Compound; Symmetry; Case; Functional; Remark; Result; experiment
amorphous InGaZnO4; -; "Zn atom (bonded to 4 O; 2.98 Å from the defect) at an O vacancy (charge +2; the missing O was bonded to 2 Ga and 1 Zn; nearest metals Ga at 2.1 Å, Zn at 2.2 Å, Ga at 2.6 Å, Zn at 3.0 Å and In at 3.2 Å)"; LAK on r2SCAN geometries; "such values missed their lab check; a learned potential made the glass; the sign means little, as η is near 1"; quadrupole coupling C_Q of ⁶⁷Zn 27.8 MHz; -
aqueous cleavage of the Si-H bond of Si(SiH3)(PH2)(OH)-H (a cluster model of silicon with phosphorus) by OH⁻; -; 3 additional explicit H₂O, etchant at 1 mol L⁻¹, associative reaction path; LC-ωPBE-D3(BJ)/SMD//B3LYP-D4; this method missed its lab check; "Gibbs energy barrier at 25 °C (largest rise from the reactants or any minimum reached first) 56.2 kJ/mol; log10 of the Eyring rate per bond in s⁻¹ (25 °C, 1 mol/L of etchant) 2.9"; -
Si; -; substitutional N next to the O interstitial, charge 0, spin 1/2, about C1 symmetry, nucleus: Si with 4 Si at 2.35 to 2.36 Å, 5.81 Å from the atom with the most spin; r2SCAN on HSE06 geometries; the isotropic part lacks core polarization; "isotropic ²⁹Si hyperfine coupling a -18.7 MHz; axial ²⁹Si hyperfine coupling b (A∥ = a + 2b) -2.07 MHz"; -
clean Ru(0001) surface; -; "isopropoxodimethylaluminium adsorbed on a full inhibitor layer of butanethiol (bound by BuSH → C4H9S* + ½ H2; 5.7 per nm²), 1.57 nm² surface unit cell"; rev-vdW-DF2//r2SCAN+rVV10; not checked against measurements; molecular adsorption energy (negative if bound) -0.38 eV; -
amorphous SiO2 with 4.1 OH/nm²; -; "reaction O-[C3H9Si]* + HfCp2Cl2 → O-Hf(C5H5)2Cl* + [C3H9Si]Cl (HfCp2Cl2 = dichlorobis(cyclopentadienyl)hafnium) at a full inhibitor layer of (dimethylamino)trimethylsilane (bound by SiMe3(NMe2) + H* → SiC3H9* + C2H7N; 2.8 per nm²), in-plane cell area 1.45 nm², pressure of the gas 10 Pa"; transition-state theory on optB88-vdW//r2SCAN+rVV10; "not checked against measurements; a higher saddle may lie on the way; one patch of a glass that a learned potential made; the slab has a lower form; with estimated vibrations"; "log10 of the net rate per site in s⁻¹, ignoring competing reactions (150 °C) -25.5; log10 of the net rate per site in s⁻¹, ignoring competing reactions (250 °C) -21.3; log10 of the net rate per site in s⁻¹, ignoring competing reactions (350 °C) -18.4"; -
parallel-stacked PtSe2 (top)/ZrS2 (bottom) bilayer in the AbC AbC configuration; -; stacking order: bottom → top, anions: uppercase, in-plane lattices: strained to match; optB86b-vdW; not checked against measurements; "valence band maximum relative to the vacuum above -5.744 eV; conduction band minimum relative to the vacuum above -5.396 eV"; -
(Ca, Ti)-codoped w-AlN with Ca on 16.7% and Ti on 16.7% of cation sites; -; fully relaxed Al32Ca8Ti8N48 supercell, one special quasi-random structure; r2SCAN+rVV10; this method missed its lab check; electromechanical coupling kt² 7.5 %; -
amorphous HfO2 with 6.7 F per nm²; -; ligand transfer F* + SiHCl(CH3)2 → Cl* + SiHF(CH3)2, which hands Cl to a top Hf atom (originally bonded to 5 F and 1 O), 1.19 nm² cell; transition-state theory on HSE06-D3(BJ)//r2SCAN+rVV10; "r2SCAN+rVV10 missed its lab check on barriers; a higher saddle may lie on the way; one patch of a glass that a learned potential made; the barrier may be largely the molecule's release from another site; the surface is metastable, as it has a lower form"; "log10 of the rate of crossing the barrier in s⁻¹ (from the gas at 1 Torr, per free site, 250 °C) -0.8; log10 of the rate of crossing the barrier in s⁻¹ (from the gas at 1 Torr, per free site, 350 °C) -0.6; log10 of the rate constant of crossing the barrier in s⁻¹ (from the adsorbed state, 150 °C) -2.3; log10 of the rate constant of crossing the barrier in s⁻¹ (from the adsorbed state, 250 °C) 0.4; log10 of the rate constant of crossing the barrier in s⁻¹ (from the adsorbed state, 350 °C) 2.3"; -
4H-SiC; P63mc; Fe on Si's site, 4H polytype, charge -2, spin 2, on the hexagonal site of Si, about Cs symmetry, nucleus: Si with 4 C at 1.82 to 1.91 Å, 3.07 Å from the atom with the most spin, mean of 2 alike, the higher in isotropic coupling's size of 2 such; r2SCAN on HSE06 geometries; sensitive to the k-mesh; net spin on the atom (in its Voronoi cell) 0.013 electrons; -
amorphous TiO2 with 4.1 OH/nm²; -; reaction O-H* + Ru(EtCp)(NC4H4) → O-Ru(EtCp)* + pyrrole (Ru(EtCp)(NC4H4) = (ethylcyclopentadienyl)(pyrrolyl)ruthenium), 1.46 nm² surface unit cell; r2SCAN+rVV10; "this method missed its lab check on barriers; one patch of a glass that a learned potential made"; "activation barrier (from the adsorbed state) 0.99 eV; transition-state energy (relative to the separated reactants) -0.78 eV"; -
gas-phase CH4 activation by RhCl(PF3)2 through oxidative addition to yield RhH(CH3)Cl(PF3)2; -; -; ωB97X-D3(BJ); -; "C-H distance (broken bond, in the product) 2.58 Å; C-H Mayer bond order (broken bond, in the product) 0.03; Rh-C distance (new bond in the product) 2.08 Å; Rh-C Mayer bond order (new bond in the product) 0.90; Rh-H distance (new bond in the product) 1.50 Å; Rh-H Mayer bond order (new bond in the product) 0.92"; -
one In atom replacing one Si atom 4.5 Å under the Si-terminated (111) face of CoSi2; -; -; RPBE on rescaled rev-vdW-DF2 geometries; "the same calculation in rev-vdW-DF2 missed its lab check on pure metals; the thin clean slab is slightly more stable with its upper planes slid"; "substitution energy (In taken from gaseous InH3 minus 3/2 H2, Si returned to solid Si) 0.34 eV; segregation energy (from the like site 6.1 Å deep, negative if this site is favored) 0.00 eV"; -
gas-phase reaction SnH3(SMe) → SnH2 + MeSH; -; -; ωB97M-V//PBE0-D3(BJ); not checked against measurements; "activation enthalpy at 298 K (one step) 183.7 kJ/mol; Gibbs energy of activation at 298 K and 1 bar (one step) 184 kJ/mol; Gibbs energy of activation at 500 K and 1 bar (one step) 183 kJ/mol; Gibbs energy of activation at 700 K and 1 bar (one step) 183 kJ/mol"; -
the gas-phase ion-pair formation e⁻ + AlH2Cl → AlH2⁺ + Cl⁻ + e⁻; -; -; ωB97M-V//ωB97X-D3(BJ); not checked against measurements; thermochemical threshold energy at 0 K 8.59 eV; -
vacuum-separated Hf0.5Zr0.5O2 (100) slab containing 6 cation layers and constructed from the monoclinic structure (space group P21/c); -; interleaved Hf and Zr planes, each face modified by 2 replacement(s) of one O with 2 F per 27 Å² cell; HSE06 on r2SCAN+rVV10 geometries; "this method missed its lab check; the k-mesh can miss a band edge"; ionisation energy (from the bulk band edge, mean of both faces) 8.36 eV; -
polar o-phase (Pca21) ZrO2 containing uncompensated O vacancies at a site concentration of 3.12%; -; (001) film, ε_biaxial = 0%, Zr32O62 per cell; r2SCAN+rVV10; -; "volume per cation site 33.77 Å³; mean polar displacement of the anions from their fluorite sites 0.308 Å; mean in-plane stress (positive if tensile) 0.0 GPa"; -
an isolated pair of neutral S and Zn atoms; -; lowest electronic state found; scalar-relativistic r2SCAN; -; "energy of the next electron configuration found above the lowest (0.4 Å apart) 0.95 eV; energy of the next electron configuration found above the lowest (0.45 Å apart) 0.47 eV; energy of the next electron configuration found above the lowest (2 Å apart) 0.49 eV"; -
wurtzite-phase Al0.67Sc0.33N(0001) layer between two platinum (111) contacts held at the same potential; -; 8 cation planes thick, ordered alloy with zigzag chains of the rarer cation, fcc Pt strained to fit the film, abrupt single-domain model, with 1/3 H added for each outermost cation at its top interface, polarized toward the top interface; RPBE on r2SCAN+rVV10 geometries; not checked against measurements; out-of-plane electric field in the film (negative if it opposes the polarization) 1.4 MV/cm; -
reaction Ir(EtCp)(cod)* → Ir(cyclo[C(CHCH3)CHCHCHCH])(cod)* + H* on Ir(111) precovered with 7.4 O per nm²; -; 1.61 nm² cell, cod: 1,5-cyclooctadiene; harmonic transition-state theory on r2SCAN+rVV10//rev-vdW-DF2; "the same calculation in rev-vdW-DF2 missed its lab check on clean surfaces' barriers; may be too fast, as any rise to the separated fragments isn't counted"; log10 of the reaction probability per collision from the gas (300 °C, if the layer doesn't block it) -1.5; -
[GaCl6]³⁻ dissolved in water; -; singlet with an octahedral ligand arrangement; B3LYP-D4/C-PCM with 12 explicit outer waters; -; "mean bond length from Ga to Cl 2.430 Å; number of hydrogen bonds donated to the outer waters 0.00; number of hydrogen bonds accepted from the outer waters 11"; -
a-Si3N4 with 4.3 NH2/nm² and 4.3 NH/nm²; -; "reaction [C2H3O2]* + Mo(C6H6)2 → [C2H3O2]Mo(C6H6)* + C6H6 at a full inhibitor layer of acetic acid (bound by AcOH + NH2* → C2H3O2* + NH3; 4.3 per nm²), in-plane cell area 1.16 nm², pressure of the gas 10 Pa"; transition-state theory on r2SCAN+rVV10; "not checked against measurements; from a constrained structure, not a true saddle; its edge-sharing tetrahedra may be unusually reactive; one patch of a glass that a learned potential made; the slab has a lower form; the true top may be higher; with estimated vibrations"; "log10 of the prefactor of the reaction from the adsorbed state in s⁻¹ (250 °C) 12.2; log10 of the rate constant of the reaction from the adsorbed state in s⁻¹ (250 °C) 4.7"; -
gas-phase dissociative electron attachment e⁻ + Sb(NMe2)2 → Sb(NMe2)⁻ + NMe2; -; -; PBE0-D3(BJ)//ωB97X-D3(BJ); not checked against measurements; thermochemical threshold energy at 0 K 0.99 eV; -
reaction Rh(C2H4)2(acac)(g) + 23/2 O3(g) → Rh(s) + 2 C2H4(g) + 5 CO2(g) + 23/2 O2(g) + 7/2 H2O(g); -; acac: acetylacetonate; ωB97M-V with measured sublimation enthalpies; this method missed its lab check; reaction enthalpy at 298 K -46.93 eV; -
1T-PdTe2; -; -; r²SCAN; without dispersion, so weakly bound layers or chains may lie too far apart; "lattice constant a 4.069 Å; lattice constant c 5.241 Å"; a = 4.037, c = 5.132 Å (CdI2 type, 300 K, powder XRD refinement)